{"compound": "Sn2S3Se", "space_group": "Cm", "system": "P3m1 ordering", "method": "HSEsol", "calculated band-gap energy [eV]": 1.47}
{"compound": "In2PAs", "space_group": "P-4m2", "method": "GW (G0W0 from PBE)", "calculated band-gap energy [eV]": 0.63}
{"compound": "InGaN2", "space_group": "P-4m2", "system": "under biaxial strain of -1% in the (001) plane", "method": "HSE06@PBE", "calculated band-gap energy [eV]": 1.16, "observed": "In0.5Ga0.5N (alloy, wurtzite, P63mc): band gap 1.75 eV (film, 295 K, optical absorption)"}
{"compound": "AlGa3O6", "space_group": "R3", "system": "under biaxial strain of -2% in the (0001) plane", "method": "DFT (r2SCAN)", "calculated band-gap energy [eV]": 4.03, "observed": "Al0.5Ga1.5O3 (alloy, monoclinic beta, C2/m): band gap 5.15 eV (film, XPS energy loss onset)"}
{"compound": "Sc2In2AlBN6", "space_group": "Cm", "method": "hybrid DFT (HSE06)", "calculated band-gap energy [eV]": 2.40}
{"compound": "frankdicksonite (barium difluoride)", "method": "GW (G0W0 from PBE)", "calculated band-gap energy [eV]": 9.50, "observed": "band gap 10.5 eV"}
{"compound": "Ca4SbBiO", "space_group": "I4mm", "method": "DFT (PBE)", "calculated band-gap energy [eV]": 0.92}
{"compound": "SnO", "space_group": "Cmce", "system": "started as Cmce (form 1)", "method": "DFT-LDA", "calculated band-gap energy [eV]": 1.27, "observed": "SnO (P4/nmm): band gap 0.7 eV (indirect, approximate)"}